DFT results

| compound | symmetry | case | measured | theory | remark | result |
|---|---|---|---|---|---|---|
| SnCdN2 | R-3m | - | - | HSE | - | theoretical smallest direct gap 1.073 eV |
| RbCsSe | P4_2/mmc | - | - | HSE | - | theoretical smallest direct gap 2.592 eV; hole conductivity effective mass (directional harmonic mean) 1.978 m_0 |
| Si3GeSn2 | I-4m2 | +1% biaxial strain in the (001) plane | - | HSE | - | theoretical smallest direct gap 0.754 eV |
| Sc2S2Te | Immm | +3% biaxial strain parallel to (100) | - | r²SCAN | - | theoretical smallest direct gap 1.516 eV |
| LaCaAsTe | R3m | lattice fixed to that of CaLaAsSe | - | HSE | - | theoretical smallest direct gap 1.787 eV |
| 2H-WS2 | - | under uniaxial strain of +3% in the [11-20] direction, other dimensions fixed | unstrained WS2 (P63/mmc): smallest direct gap 1.98 eV (300 K, A exciton transition energy, exciton binding not added) | LC-ωPBE | - | theoretical smallest direct gap 5.751 eV |
| Mg4CsPAs2 | P4/mmm | under 4.5 GPa pressure | - | HSE | - | theoretical smallest direct gap 1.575 eV |
| Al2AgCuC2O2Cl8 | P1 | uniaxial strain ε = +1.5% along [010] | - | optB86b-vdW | - | theoretical smallest direct gap 3.586 eV |
| WSe2 | P6_3mc | - | WSe2 (P63/mmc): smallest direct gap 1.69 eV (as the energy of the A exciton, extrapolated to 0 K, by reflectance contrast spectroscopy, on a flake 20 nm thick) | HISS | - | theoretical smallest direct gap 2.043 eV |
| Al4In2P3Sb3 | P3m1 | lattice fixed to that of In2Ga4P3Sb3 | - | sX-LDA | - | theoretical smallest direct gap 0.668 eV |
| KNa2P | Pmmn | +1.5% biaxial strain in the (001) plane, other dimensions held | - | RS-DDH | - | theoretical smallest direct gap 1.028 eV |
| In2Al2P3Bi | Amm2 | - | - | DFT-LDA | doubtful: the gap is so narrow that the bands may be crossed or inverted | theoretical smallest direct gap 0.137 eV |
| AuCsF6 | R-3 | - | - | HSE | - | theoretical smallest direct gap 4.592 eV |
| TaSrNO2 | P4mm | - | TaSrNO2 (perovskite, I4/mcm): band gap 2.2 eV | MS0 | - | theoretical smallest direct gap 2.017 eV |
| LuBrI2 | P2_1/m | +0.75% biaxial strain parallel to (010) | - | DFT-LDA | - | theoretical smallest direct gap 2.370 eV |
| Al3GaPSb3 | Pm | lattice fixed to that of GaAl3PAs3 | - | HSE | - | theoretical smallest direct gap 0.912 eV |
| HgAuAgSiSeTe3 | P1 | - | - | HSEsol | - | theoretical smallest direct gap 0.615 eV |
| Si2Br | R-3m | lattice fixed to that of Si2Cl | - | DD-r2SCANH | - | theoretical smallest direct gap 2.497 eV |
| wurtzite-derived Mg2PN3 | - | -2% biaxial strain parallel to (100) | - | HSE | - | theoretical smallest direct gap 5.860 eV |
| Hg4CdSe5 | I-4 | - | - | HISS+SOC | - | theoretical smallest direct gap 0.371 eV; hole conductivity effective mass (directional harmonic mean) 0.077 m_0 |
| SrAl4S7 | C2/c | +2% uniaxial strain along [010], other dimensions held | - | DD-RSH-CAM | - | theoretical smallest direct gap 4.684 eV |
| Al4SiC4 | P63mc | +1.5% biaxial strain in the (0001) plane | unstrained Al4SiC4 (hexagonal wurtzite-type Al4SiC4, P63mc): smallest direct gap 3.2 eV (phase modulated spectroscopic ellipsometry) | HSE | - | theoretical smallest direct gap 2.635 eV; strain-induced change in total energy 7.442 meV per atom; mean in-plane stress σ∥ (positive = tensile) 6.916 GPa |
| RbIF2 | P6_3/mmc | - | - | WC | - | theoretical smallest direct gap 2.134 eV |
| Nb2NaKO6 | Pm | ε_biax = -2.25% in the (001) plane, all other strains zero | - | DD-PBE0 | - | theoretical smallest direct gap 4.468 eV |
| ZrHfGe2O8 | Cm | under 5 GPa pressure | - | r²SCAN | - | theoretical smallest direct gap 4.705 eV |
| IrTaSi | F-43m | - | - | DD-RSH-CAM | - | theoretical smallest direct gap 1.944 eV |
| InAl4N2P3 | R3m | +2% biaxial strain in the (10-10) plane | - | HISS+SOC | - | theoretical smallest direct gap 0.810 eV; strain-induced change in total energy 9.749 meV per atom; mean in-plane stress σ∥ (positive = tensile) 4.615 GPa |
| Zn3NCl2I | Pm | - | - | HSE | - | theoretical smallest direct gap 2.596 eV |
| Hg5MgSe4Te2 | P3m1 | - | - | r2SCAN+SOC | doubtful: the gap is so narrow that the bands may be crossed or inverted | theoretical smallest direct gap 0.030 eV |
| wurtzite GaP | P63mc | -2.25% biaxial strain in the (11-20) plane | GaP (wurtzite, P63mc): band gap 2.13 eV (nanostructure, 4 K) | HSE | - | theoretical smallest direct gap 1.968 eV |
| Cd4HgSe4Te | Imm2 | lattice fixed to that of HgZn4Se4Te | - | HSE | - | theoretical smallest direct gap 1.321 eV |
| Ga2InBN4 | R3m | - | - | DSH | - | theoretical smallest direct gap 2.323 eV |